(010) Ge6Mo2W surface [Immm, #71], 8.2 Å slab by HSEsol => calculated band gap 0.00 eV
CuNi4Pt5 [P4/mmm, #123] by EAM (force field) (remark: without LO-TO splitting) => highest Γ-point phonon frequency 245 cm⁻¹
Ge2SiC [Pm], Ga substituting for Si (next to 3 C), 1 in 6 by GGA-PBEsol (remark: doubtful: the average over energy may be far from the value at the Fermi level itself, and can even change the other way) => density of states N(E) averaged over approximately EF ± 0.4 eV 0.088 states/eV per atom
GeSe8Si2Sn [C2, #5] by MACE-MPA-0 (machine-learned potential) => formation energy from the elements -0.37 eV atom⁻¹
Cd2MgO6Zn3 [Cm, #8] by SCAN+rVV10 (remark: doubtful: it includes the strain energy of another functional's geometry) => formation energy from the elements -1.72 eV atom⁻¹
(010) InPt5 surface [C2/m, #12], 8.5 Å slab by r²SCAN-L (remark: doubtful: it includes the strain energy of another functional's geometry) => surface energy σ 1.79 J/m²
Cu2Ta [P6/mmm, #191] by PET-OMat-S (machine-learned potential) => arithmetic mean of the Voigt and Reuss shear moduli 88.61 GPa, Hill-averaged Young's modulus 226.4 GPa, elastic tensor component C11 311.6 GPa, elastic tensor component C12 122.4 GPa, elastic tensor component C13 60.41 GPa, elastic tensor component C33 417.8 GPa
Ta2N [P-31m], Ge substituting for Ta, 16.7% Ge by SOGGA => density of states N(E) averaged over approximately EF ± 0.4 eV 0.370 states/eV per atom
(010) CsF7HI surface [P-1, #2], 15.5 Å slab by HSEsol+SOC => electron affinity χ 3.31 eV
Sc3SiC [Pm-3m], Ni substituting for Si, 1 in 7 by r²SCAN+rVV10 => density of states N(E) averaged over approximately EF ± 0.4 eV 0.370 states/eV per atom
Mo4S10W [Cm, #8], isolated sheet, 1 monolayer by BEEF-vdW => calculated band gap 1.70 eV; vs measured: Mo0.8W0.2S2 (alloy): optical gap 1.82 eV (direct, exfoliated monolayer, photoluminescence gap)
Co4GeMn4Sn3Ti4 [P-43m, #215] by MACE-MPA-0 (machine-learned potential) => V/N 13.9 Å³ per atom
MgYAg6 [C2/m] by r²SCAN+SOC => density of states N(E) averaged over approximately EF ± 0.4 eV 0.369 states/eV per atom
AgTi, slab cut parallel to the (101) plane, thickness ~14 Å, Cu replacing the outermost Ag atoms by HSE06 hybrid DFT => density of states N(E) averaged over approximately EF ± 0.2 eV 0.418 states/eV per atom
Ag3Ti4 [I4/mmm, #139], hafnium substituting for titanium (Hf_Ti) (site 1 of 2), substitution level 1/20 by optB88-vdW => density of states N(E) averaged over approximately EF ± 0.4 eV 0.718 states/eV per atom
Al2Mo5Ru [P-4m2, #115], neutral aluminum antisite on the molybdenum site (Al_Mo) (site 1 of 2), supercell of 32 atoms by HISS => density of states N(E) averaged over approximately EF ± 0.4 eV 0.374 states/eV per atom
Ti2RuB2 [P4/mbm], neutral Ti vacancy, 30-atom cell by GGA-PBEsol => density of states N(E) averaged over approximately EF ± 0.4 eV 0.342 states/eV per atom
Cs2O8IBr [I-4m2] by r2SCAN meta-GGA (remark: doubtful: two programs disagree under PBEsol) => calculated band gap 3.33 eV
Y2CBr2 [R-3m], sheet, 3 layers by HSEsol+SOC => calculated band gap 1.50 eV
Al5AsSb4 [Imm2, #44] by r2SCAN meta-GGA => calculated Eg (direct) 1.294 eV
CNaP [Pmmn, #59] by r2SCAN meta-GGA => mass per unit volume 1.576 g/cm³, ⟨dNN⟩ 1.906 Å, average P nearest-neighbor distance 1.577 Å
Au3Zn13 [Amm2, #38], neutral zinc antisite on the gold site (Zn_Au) (next to 1 Au and 11 Zn), supercell of 32 atoms by r2SCAN meta-GGA => mean radial displacement of the defect's first coordination shell (positive outward) -0.026 Å, maximum host-atom displacement Δr_max 0.098 Å
(10-11) AlB2-type B2Y surface [P6/mmm, #191], 20.5 Å slab by r²SCAN+D3(BJ) => density of states N(E) averaged over approximately EF ± 0.2 eV 0.287 states/eV per atom
rock-salt CNb by r2SCAN meta-GGA => bulk modulus B0 313 GPa; vs measured: bulk modulus 281 GPa (powder, synchrotron X-ray diffraction in a diamond anvil cell to 38 GPa)
Pd7Si2Sr3 [C2/m, #12], bismuth substituting for silicon (Bi_Si), substitution level 1/6 by r2SCAN meta-GGA => density of states N(E) averaged over approximately EF ± 0.4 eV 0.373 states/eV per atom
(010) BaF8Mo2 surface [Immm, #71], 8.3 Å slab by WC (remark: not the ground state) => IP 4.87 eV
Lu2O2Se [P-3m1], (11-20) surface, 7.4 Å film by PET-MAD-S 1.6 (machine-learned potential) => surface energy σ 1.25 J/m²
(101) Co2N2Sr surface [I4/mcm, #140], 12.1 Å slab by EV93 => vacuum work function 3.14 eV
Ti2CoNi2Si4 [P3m1], (11-20) surface, 7.7 Å film by r2SCAN meta-GGA => ⟨dNN⟩ 2.296 Å, vertical distance between the film's topmost and bottommost nuclei 5.926 Å, smallest interatomic separation 2.222 Å
(110) AsGa2P surface [Pca21, #29], 9.6 Å slab by TASK => calculated band gap 1.17 eV; vs measured: bulk AsGa2P (alloy, F-43m): band gap 2.0 eV (300 K)
Co4FeNiPd2 [Cm, #8] by PET-OMat-S (machine-learned potential) => isotropic aggregate VS 2.890 km/s, θD from the mean sound velocity 416.6 K
(100) B2CCo2Gd surface [I4/mmm, #139], 7.0 Å slab by PET-OMat-S (machine-learned potential) => surface energy σ 2.14 J/m²